Calculated properties

In the lab, undoped Cu3AsS4 (Pmn21) shows a band gap of 1.24 eV. Calculations on Mg substituting for As in Cu3AsS4 (Pmn21) (12.5% Mg) with HSE06 yield a calculated largest eigenvalue gap in the neighborhood of the Fermi level of 0.881 eV and a calculated HOMO-LUMO gap of 0.000 eV.
Calculations on CdZnSi2P4 (I-4) with HSE06 yield a calculated largest eigenvalue gap in the neighborhood of the Fermi level of 2.124 eV and a calculated HOMO-LUMO gap of 2.124 eV.